Simulation summary

crystal  space group  case  expt.  theory  remark  result
Na5InC12(BH4)2  P3m1  -  -  r²SCAN+rVV10  -  bulk modulus 70 GPa
Ti3Ga2N2  P6_3/mmc  -  -  r2SCAN  -  volume 12.8 Å³ per atom
FeO(ClO4)  C2/c  -  -  r²SCAN+U+rVV10  -  magnetic moment 0.00 μB per atom
Li2BaSrGa2N4  P2_1  -  -  r2SCAN  -  bulk modulus 90 GPa
La2NiZn2  Cmcm  -  -  PBEsol  -  magnetic moment 0.00 μB per atom
BaPr2Lu2O7  Cmc21  -  -  r²SCAN+rVV10  -  formation energy -3.63 eV per atom
B3 BeTe  -  (110) surface plane  -  r²SCAN+rVV10  -  ionization energy 5.48 eV
Ca2RuNbO6  P2_1/c  -  -  r2SCAN  -  density 5.22 g/cm³; energy above competing phases 24 meV/atom; cohesive energy 6.08 eV/atom
Sr6Te2O13  P1  -  -  r2SCAN  -  formation energy -2.36 eV per atom
MgSiO3  P-1  (010) surface  -  r2SCAN  -  surface energy 0.67 J/m²
RbAl2Hf2N5  P-3m1  -  -  r²SCAN+rVV10  -  formation energy -1.54 eV per atom
MnFeSi  P-62m  -  -  r2SCAN  -  volume 12.1 Å³ per atom
Hf5TiC4  C2/m  -  -  r2SCAN  -  magnetic moment 0.00 μB per atom
AlW3N6  P63/mcm  (0001) surface  -  r2SCAN  -  work function 4.79 eV
Cs2KNa4SbTe2  I4/mmm  -  -  HSE06+D3  -  volume 32.8 Å³ per atom
Na5Ca7Co4N12  Pm  -  -  PBEsol  the magnetic order is undecided  largest atomic moment 0.68 μB; magnetisation 0.01 T; size of the spin polarisation at Fermi level 9 %; lead of parallel spins over the best other order -22 meV per magnetic atom
RuVO2F6  Amm2  (010) surface  -  HSE06, as a correction to r²SCAN+rVV10  the crystal distorts in a learned potential  ionisation energy by HSE06 10.56 eV; electron affinity by HSE06 at the most stable face 7.97 eV
Sc15VRu8OsPt7  Cm  -  -  r2SCAN  -  energy above competing phases 42 meV/atom; cohesive energy 6.04 eV/atom; states at Fermi level 0.24 per eV per atom
Ti3Ru6AlGe2  Immm  -  -  r2SCAN  -  magnetic moment 0.00 μB per atom
Al2GeTe2  P-3m1  neutral V_Te center  -  r²SCAN+rVV10  -  change of the net moment by a vacancy 0.00 μB
CaAl2C2  P-3m1  -  -  HSEsol  -  volume 12.7 Å³ per atom
InGaO3  R-3  (10-11) surface plane  -  r2SCAN  -  surface energy 1.33 J/m²
Pb4Fe3O8Cl  P4/mbm  -  Pb4Fe3O8Cl (P4mm): volume = 14.70 Å³/atom (diffraction)  r²SCAN+U  -  volume 14.8 Å³ per atom
Ti2Ga2O  R-3m  (01-12) surface plane  -  r2SCAN  -  work function 3.37 eV
SmGaN  P4/nmm  -  -  r2SCAN  4f moments left out  magnetic moment 0.00 μB per atom
Ho2Pt  Pnma  -  -  r2SCAN  -  shear modulus 25 GPa; Young's modulus 69 GPa
NaTi3C2O2  R-3m  -  -  r2SCAN  -  shear modulus 136 GPa; Young's modulus 327 GPa
CsRbSc4Hf6N12  P2/m  -  -  r2SCAN  -  volume 13.1 Å³ per atom
Ta2N  P-31m  (21-31) surface  -  r2SCAN  -  surface energy 2.82 J/m²
Cu24Al7Pb  Fm-3m  (111) surface plane  -  r2SCAN  -  surface energy 1.51 J/m²
Li32Hf16AsN31  P3m1  -  -  r2SCAN  -  formation energy -1.31 eV per atom
LiMg15Al2Te18  P-1  -  -  HSE06  -  calculated band gap with spin-orbit coupling 2.82 eV